Crystal & Symmetry & System & Method & Remark & ω$_{max}$(Γ) [1/cm] & observed \\
\hline
γ-TiAl & P4/mmm, no. 123 & pressurized to 8 GPa & DFT-LDA & without LO-TO splitting & 353 & - \\
CaAl2Si2-type BaMg$_{2}$As$_{2}$ & P$\bar{3}$m1, no. 164 & - & PET-OMAD-S (machine-learned potential) & without LO-TO splitting & 257 & - \\
CsCl-type YZn & - & uniaxial [001] strain of -1.5% & r2SCAN meta-GGA & without LO-TO splitting & 149 & - \\
zinc-blende SiGe & - & - & Tersoff (force field) & without LO-TO splitting & 447 & Si0.5Ge0.5 (diamond-type random alloy, Fd-3m): highest zone-centre phonon = 490 cm⁻¹ (film, 300 K, Raman scattering) \\
Ti$_{2}$Cd & I4/mmm, no. 139 & +1.6% equibiaxial strain in (001) & GGA-PBEsol & without LO-TO splitting & 272 & - \\
MgAg2Cd & Fm-3m & - & GGA-PBEsol & without LO-TO splitting & 216 & - \\
blue gold (AuIn$_{2}$) & - & pressurized to 4 GPa & PET-OMAD-S (machine-learned potential) & without LO-TO splitting & 135 & - \\
sphalerite ZnTe & - & -0.8% equibiaxial strain in (001) & PBE+D3(BJ) & without LO-TO splitting & 200 & unstrained ZnTe (zinc blende, F-43m): highest zone-centre phonon = 177 cm⁻¹ (single crystal, 300 K, off-resonance Raman) \\
PtCuAl$_{2}$ & P4/mmm, no. 123 & - & GGA-PBE & without LO-TO splitting & 304 & - \\
zinc-blende AlAs & - & uniaxial [001] strain of +1.5% & LAK & without LO-TO splitting & 361 & unstrained AlAs (zinc blende, F-43m): highest zone-centre phonon = 363 cm⁻¹ (Raman) \\
VNb & Pm-3m & - & GGA-PBEsol & without LO-TO splitting & 246 & - \\
CaCuSe2 & P4/mmm & - & DFT-LDA & without LO-TO splitting & 261 & - \\
fluorite-type LuH2 & Fm-3m & +0.75% biaxial strain in the (001) plane & PET-MAD-S 1.6 (machine-learned potential) & without LO-TO splitting & 1232 & unstrained LuH2 (Fm-3m): highest zone-centre phonon = 1200 cm⁻¹ (powder, Raman spectroscopy) \\
ScAl$_{2}$N$_{3}$ & I$\bar{4}$m2, no. 119 & - & GGA-PBEsol & without LO-TO splitting & 744 & - \\
MoTaW2 & P4mm & - & r2SCAN meta-GGA & without LO-TO splitting & 252 & - \\
alpha-WC & - & - & PET-OMAD-S (machine-learned potential) & without LO-TO splitting & 637 & - \\
Mo$_{2}$SbP & P$\bar{6}$m2, no. 187 & - & GGA-PBEsol & without LO-TO splitting & 409 & - \\
NbRe$_{2}$ & P$\bar{3}$m1, no. 164 & - & PET-OMAD-S (machine-learned potential) & without LO-TO splitting & 237 & - \\
AlB2-type TiB2 & P6/mmm & at 5 GPa & PET-OMAD-S (machine-learned potential) & without LO-TO splitting & 908 & - \\
rock-salt TaC & Fm$\bar{3}$m, no. 225 & - & GGA-PBE & without LO-TO splitting & 539 & - \\
TiWAl$_{6}$ & P4/mmm, no. 123 & - & GGA-PBEsol & without LO-TO splitting & 374 & - \\
alpha-Ti & - & +1.6% equibiaxial strain in (0001), other strain components zero & WC & without LO-TO splitting & 196 & - \\
Mo$_{3}$Al & Pm$\bar{3}$m, no. 221 & - & GGA-PBEsol & without LO-TO splitting & 340 & - \\
TaTiMo & P3m1, no. 156 & - & r2SCAN meta-GGA & without LO-TO splitting & 217 & - \\
rock-salt PbSe & - & -0.8% equibiaxial strain in (001) & GGA-PBEsol & without LO-TO splitting & 61 & unstrained PbSe (rock-salt, Fm-3m): zone-centre TO phonon = 5.5 meV, or 44.4 cm⁻¹ \\
K3OI & Pm-3m & - & GGA-PBEsol & without LO-TO splitting & 214 & - \\
Ta$_{2}$AsP & P$\bar{6}$m2, no. 187 & - & r2SCAN meta-GGA & without LO-TO splitting & 370 & - \\
Ag2CuAl & I-4m2 & - & SevenNet-l3i5 (machine-learned potential) & without LO-TO splitting & 184 & - \\
In$_{2}$PAs & P$\bar{4}$m2, no. 115 & - & PET-OMAD-S (machine-learned potential) & without LO-TO splitting & 297 & - \\
BaZnSbF & P4/nmm & - & GGA-PBEsol & without LO-TO splitting & 243 & - \\
B2 MgAg & - & pressurized to 10 GPa & DFT-LDA & without LO-TO splitting & 259 & - \\
galena (PbS) & Fm$\bar{3}$m, no. 225 & - & DFT-LDA & without LO-TO splitting & 79 & highest zone-centre phonon = 65.04 cm⁻¹ (300 K, zone-centre TO phonon) \\